First-principles data

| crystal | symmetry | case | theory | remark | result | expt. |
|---|---|---|---|---|---|---|
| ordered SnTe₀.₂S₀.₈ | No. 36 | - | HSE06 hybrid DFT | - | calculated least direct gap 1.66 eV | - |
| CsGe₂I₆ | No. 225 | - | r2SCAN meta-GGA | - | bulk modulus 20 GPa | - |
| CdZn₂Sb₃ | No. 14 | - | r2SCAN meta-GGA | - | bulk modulus 49 GPa | - |
| ordered Sr₀.₅Ca₀.₅O | No. 123 | - | r2SCAN meta-GGA | - | lattice thermal conductivity in its best direction at 300 K by the Boltzmann equation in r2SCAN 7.06 W/(m K) | - |
| NbS₂ | No. 166 | - | r²SCAN+D4 | - | net magnetic moment 0.00 μB/atom | - |
| Ba₃Ga₂N₄ | No. 52 | - | r2SCAN meta-GGA | - | volume 18.2 Å³/atom | volume = 18.23 Å³/atom (diffraction) |
| SnNb₂O₆ | No. 25 | - | r2SCAN meta-GGA | - | density 5.19 g/cm³; cohesive energy 6.20 eV/atom | - |
| SrHf(BO₃)₂ | No. 148 | (011̄2) slab | r2SCAN meta-GGA | - | ionization energy 7.52 eV | - |
| K₃Nd₄InTe₈ | No. 166 | temperature: 300 | Boltzmann equation in r²SCAN+rVV10 | - | mean lattice thermal conductivity at 300 K by the Boltzmann equation in r2SCAN 1.31 W/(m K); lattice thermal conductivity in its worst direction at 300 K by the Boltzmann equation in r2SCAN 1.01 W/(m K); ratio of the best direction's lattice thermal conductivity to the worst's at 300 K by the Boltzmann equation in r2SCAN 1.44; mean width of the phonons, as a share of their frequency, in r2SCAN with dispersion forces at 300 K 2.7 % | - |
| Li₂HfTiRhIrGeSi | No. 160 | temperature: 300 | Boltzmann equation in PET-OMat, on a structure that the potential relaxed and DFT didn't | - | mean lattice thermal conductivity at 300 K by the Boltzmann equation in a learned potential 8.97 W/(m K); lattice thermal conductivity in its best direction at 300 K by the Boltzmann equation in a learned potential 10.21 W/(m K); lattice thermal conductivity in its worst direction at 300 K by the Boltzmann equation in a learned potential 6.48 W/(m K); ratio of the best direction's lattice thermal conductivity to the worst's at 300 K by the Boltzmann equation in a learned potential 1.57; mean lattice thermal conductivity with one isotope of each element at 300 K by the Boltzmann equation in a learned potential 9.16 W/(m K); mean width of the phonons, as a share of their frequency, at 300 K by the Boltzmann equation in a learned potential 0.59 % | - |
| CdMnIn₄O₈ | No. 216 | - | r²SCAN+U | - | volume 13.6 Å³/atom | - |
| Co3RhO6 | R3 | - | r2SCAN meta-GGA | - | calculated band gap 0.97 eV | - |
| pre-perovskite PbTiO3 | I4/m | - | Boltzmann equation in r²SCAN | - | share of the lattice thermal conductivity that is tunnelling between modes at 300 K by the Boltzmann equation in r2SCAN 27.60 %; ratio of the lattice thermal conductivity in r2SCAN at 300 K in the best direction to that in the worst 2.6; lattice thermal conductivity in r2SCAN at 300 K in the worst direction 1.15 W/(m K); mean width of the phonons, as a share of their frequency, in r2SCAN at 300 K 4.9 %; mean lattice thermal conductivity at 300 K by the Boltzmann equation in r2SCAN 1.78 W/(m K) | PbTiO3 (P4mm): thermal conductivity = 2 W/(m K) (single crystal) |
| MoAs | No. 187 | - | r2SCAN meta-GGA | - | calculated band gap 0.00 eV | - |
| YTcRu | Cmcm | (110) surface | r2SCAN meta-GGA | - | work function 3.09 eV | - |
| Rb₆Ba₂Pd | No. 164 | - | r²SCAN+rVV10 | - | volume 72.4 Å³/atom | - |
| Cs₇TlNi₈Cr₁₂O₄₈ | No. 146 | - | r²SCAN+U | - | bulk modulus 57 GPa | - |
| ScZrN2 | R-3m | spin-orbit: if heavy | r2SCAN meta-GGA | - | phonon-limited resistivity at 300 K along the best direction in r2SCAN, with any correction for spin-orbit coupling 13.16 μΩ cm; ratio of the highest to the lowest resistivity by direction in r2SCAN, with any correction for spin-orbit coupling 1.07; phonon-limited resistivity at 77 K by Ziman's formula in r2SCAN, with any correction for spin-orbit coupling 0.74 μΩ cm; rise of the phonon-limited resistivity with temperature at 300 K 0.475 % per K; Drude lifetime of the electrons at 300 K in r2SCAN, with any correction for spin-orbit coupling 8.5 fs; plasma energy in r2SCAN, with any correction for spin-orbit coupling 6.55 eV | - |
| CuMg₂Se₆ | No. 61 | - | r²SCAN+rVV10 | - | shear modulus 32 GPa; Young's modulus 82 GPa | - |
| V3ZnB8 | P6/mmm | - | r2SCAN meta-GGA | - | formation energy -0.48 eV/atom | - |
| stannite Cu₂ZnGeS₄ | - | - | r2SCAN meta-GGA | - | net magnetic moment 0.00 μB/atom | - |
| Mo2C | Pbcn | - | r2SCAN meta-GGA | - | calculated band gap 0.00 eV | band gap = 0 eV (a metal, no gap) |
| DyCuSi | No. 194 | - | r2SCAN meta-GGA | - | density 7.65 g/cm³; energy above competing phases -67 meV/atom; states at Fermi level 0.37 per eV per atom | - |
| TlNi2O4 | Fd-3m | - | r2SCAN meta-GGA | the magnetic order is undecided | net magnetic moment 0.00 μB/atom | - |